- FeIr₂Cd₃ in P4/mmm, tetragonal: MS2 (remark: not the ground state) theoretical band gap 0.00 eV
- InGaTe in P3m1, trigonal, +2% strain along [0001], no Poisson relaxation: HSE theoretical band gap 0.00 eV
- BaZnOTe in Cmcm, orthorhombic: DSH theoretical band gap 2.87 eV
- η-Ti₃N₂ in R3̄m, rhombohedral, pressure: 15 GPa: r²SCAN theoretical band gap 0.00 eV
- LiSeO₃F in C2/m, monoclinic: rVV10 theoretical band gap 3.17 eV
- Li₆Br₂I₃Cl in P1, triclinic: GW (G0W0 from PBEsol) theoretical band gap 6.20 eV
- NaCl-type magnesium selenide, pressure: 4.5 GPa: HSE theoretical band gap 2.77 eV; vs measured: MgSe (zinc blende, F-43m) at ambient pressure: band gap = 4.05 eV (300 K)
- Nb6RuSn in Pm-3: r2SCAN+SOC theoretical band gap 0.00 eV
- yttrium orthoniobate in Cmcm, orthorhombic: HSE theoretical band gap 5.85 eV; vs measured: YNbO4 (C2/c): band gap = 4.4 eV (transmittance)
- copper indium disulfide in P3m1, trigonal: HSE theoretical band gap 1.50 eV; vs measured: CuInS2 (chalcopyrite, I-42d): band gap = 1.5 eV
- Mo₃Ag in Pm3̄n, cubic: HSE theoretical band gap 0.00 eV
- CsRbLi₄BiSb in Pmm2, orthorhombic, pressure: 8 GPa: MN15 theoretical band gap 2.48 eV